Within DFT-PBEsol, NaCl-type lanthanum monoarsenide (ε = +1.5% along [110], all other strain components zero) (remark: doubtful) is found to have a density of states within about 0.2 eV of the Fermi level of 0.112 states/eV per atom. Within PW91, PtCo<sub>2</sub>Ni in P3m1 (ε = -2.4% along [1-100], all other strain components zero) is found to have a density of states within about 0.2 eV of the Fermi level of 0.876 states/eV per atom, a mean Fermi velocity of 3.600 10⁵ m/s, a spin polarisation near the Fermi level of -61.91 %, a largest spin moment on one atom of 1.779 μB, an energy relative to the unstrained cell of 9.843 meV/atom and a uniaxial stress, positive in tension of -10.77 GPa. rhodium monogermanide (RhGe) in Pm-3m was studied in SCAN, where its density of states within about 0.2 eV of the Fermi level equals 1.055 states/eV per atom and its mean Fermi velocity equals 3.790 10⁵ m/s. RhNiCu in I4mm was studied in DFT (LDA), where its density of states within about 0.2 eV of the Fermi level equals 1.628 states/eV per atom, its mean Fermi velocity equals 2.238 10⁵ m/s and its largest spin moment on one atom equals 0.000 μB. Within DFT-PBE, CdZnSe2 in R-3m (remark: doubtful) is found to have a density of states within about 0.2 eV of the Fermi level of 0.230 states/eV per atom. AuCuSn<sub>8</sub> in C222 (ε_[100] = -1%, uniaxial) was studied in DFT-PBE, where its density of states within about 0.2 eV of the Fermi level equals 0.436 states/eV per atom. Within DFT-PBEsol, ZrTiSi4 in F222 (+0.8% biaxial strain in the (001) plane) is found to have a density of states within about 0.2 eV of the Fermi level of 0.368 states/eV per atom. TaNbRu<sub>2</sub> in P4/mmm (-0.8% (001) biaxial strain) was studied in optB88-vdW, where its density of states within about 0.2 eV of the Fermi level equals 0.886 states/eV per atom, its mean Fermi velocity equals 3.951 10⁵ m/s and its mean in-plane stress, positive in tension equals -2.438 GPa. MnNiGaSn in F-43m was studied in AM05, where its density of states within about 0.2 eV of the Fermi level equals 0.534 states/eV per atom, its mean Fermi velocity equals 3.544 10⁵ m/s, its spin polarisation near the Fermi level equals -48.45 % and its largest spin moment on one atom equals 3.366 μB. Within DFT-PBEsol, AuGaAl in F-43m (+3% (001) biaxial strain) is found to have a density of states within about 0.2 eV of the Fermi level of 0.302 states/eV per atom, a mean Fermi velocity of 10.65 10⁵ m/s, an energy relative to the unstrained cell of 9.730 meV/atom and a mean in-plane stress, positive in tension of 2.993 GPa. TiTaCN in P4/mmm (fixed TiHfCN cell) was studied in LAK, where its density of states within about 0.2 eV of the Fermi level equals 0.364 states/eV per atom and its mean Fermi velocity equals 7.843 10⁵ m/s. Within DFT (LDA), MoNbTa2P4 in P3m1 is found to have a density of states within about 0.2 eV of the Fermi level of 0.315 states/eV per atom. Within DFT-PBEsol, VFe<sub>2</sub>Co in P4/mmm (ε = +1.5% along [100], all other strain components zero) (remark: doubtful) is found to have a density of states within about 0.2 eV of the Fermi level of 1.026 states/eV per atom, a mean Fermi velocity of 2.168 10⁵ m/s, a spin polarisation near the Fermi level of -61.86 %, a largest spin moment on one atom of 1.845 μB, an energy relative to the unstrained cell of 2.330 meV/atom and a uniaxial stress, positive in tension of 4.020 GPa. Within DFT-PBEsol, Li<sub>4</sub>Au<sub>2</sub>GaPb in R3m (-1% (10-10) biaxial strain) is found to have a density of states within about 0.2 eV of the Fermi level of 0.281 states/eV per atom. Within MS2, Ge<sub>2</sub>SbGaTe<sub>5</sub> in P3m1 (-0.8% (0001) biaxial strain) is found to have a density of states within about 0.2 eV of the Fermi level of 0.308 states/eV per atom. Experimentally, Fe0.5Ni0.5 (alloy, Fm-3m) has an ordered moment of 2.54 μB (single crystal, for Fe, 300 K, disordered, neutron scattering). Within DFT-PBEsol, FeNi in Pm-3m is found to have a density of states within about 0.2 eV of the Fermi level of 1.565 states/eV per atom, a spin polarisation near the Fermi level of -82.53 %, a largest spin moment on one atom of 2.683 μB and an energy relative to the CuPt type structure of 96.36 meV/atom. Within DFT (LDA), CdZn<sub>2</sub>Sn in F-43m (remark: doubtful) is found to have a density of states within about 0.2 eV of the Fermi level of 0.346 states/eV per atom. Within PBE+D3(BJ), BiSb<sub>3</sub>Te<sub>6</sub> in Cm (+1% (100) biaxial strain) (remark: doubtful) is found to have a density of states within about 0.2 eV of the Fermi level of 0.044 states/eV per atom. Within DFT (r2SCAN), NiCoO<sub>2</sub> in R-3m (remark: doubtful) is found to have a density of states within about 0.2 eV of the Fermi level of 0.235 states/eV per atom. Within optB88-vdW, zinc-blende SnGe (applied [110]–[001] shear of +2.25%) is found to have a density of states within about 0.2 eV of the Fermi level of 0.070 states/eV per atom, an energy relative to the unstrained cell of 1.395 meV/atom and a shear stress of 0.682 GPa. Within DFT-PBEsol, Zn<sub>4</sub>P<sub>2</sub>S in P4/mmm (remark: doubtful) is found to have a density of states within about 0.2 eV of the Fermi level of 0.299 states/eV per atom. Ag3Cu4Al3 in P3m1 (+1.5% biaxial strain in the (0001) plane) was studied in DFT (r2SCAN), where its density of states within about 0.2 eV of the Fermi level equals 0.211 states/eV per atom and its mean in-plane stress, positive in tension equals 2.718 GPa. Experiment gives Co (cubic close-packed (fcc), nanocrystalline, Fm-3m) an ordered moment of 1.8 μB (film, 21.6 nm, for Co, 300 K, SQUID magnetometry). cobalt metal (Co) in Fm-3m was studied in PW91, where its density of states within about 0.2 eV of the Fermi level equals 1.187 states/eV per atom, its mean Fermi velocity equals 3.714 10⁵ m/s, its spin polarisation near the Fermi level equals -73.84 % and its largest spin moment on one atom equals 1.734 μB. Hf<sub>2</sub>Ti<sub>2</sub>VN<sub>5</sub> in I4/mmm (+2% biaxial strain parallel to (001), zero out-of-plane strain) was studied in DFT-PBEsol, where its density of states within about 0.2 eV of the Fermi level equals 0.518 states/eV per atom, its energy relative to the unstrained cell equals 17.42 meV/atom and its mean in-plane stress, positive in tension equals 13.24 GPa.